DFT results

CuBiSCl₂ (Cmcm, no. 63), -2% uniaxial strain along [100] | PBE+D3(BJ) | a-axis lattice constant 3.934 angstrom | b 12.70 angstrom | cell parameter along the c axis 8.484 angstrom | theoretical density 5.883 g/cm^3 | average nearest-neighbor distance ⟨d_NN⟩ 2.554 angstrom | shortest Bi–X distance (X in the first shell) 2.691 angstrom; vs experimental value: CuBiSCl2 (orthorhombic Cmcm): a = 3.978, b = 12.763, c = 8.604 Å (precession-assisted 3D electron diffraction, on the paper's own axes)
Fe₂Zn₂OF₆ (Fd3̄m, no. 227) | PBE+U | a-axis lattice constant 10.18 angstrom
Bi₂Sb₂Se₃Te₃ (Pm, no. 6) | PBE+D3(BJ) | a-axis lattice constant 7.285 angstrom | b 4.201 angstrom | cell parameter along the c axis 10.14 angstrom | theoretical density 7.066 g/cm^3 | average nearest-neighbor distance ⟨d_NN⟩ 2.910 angstrom | lattice angle β of the conventional cell 104.0 °
PtNiGeSi (Pmc2₁, no. 26), -1% biaxial strain in the (001) plane | PBEsol | a-axis lattice constant 3.481 angstrom | b 5.836 angstrom | cell parameter along the c axis 5.468 angstrom | theoretical density 10.60 g/cm^3 | average nearest-neighbor distance ⟨d_NN⟩ 2.334 angstrom | shortest Si–X distance (X in the first shell) 2.322 angstrom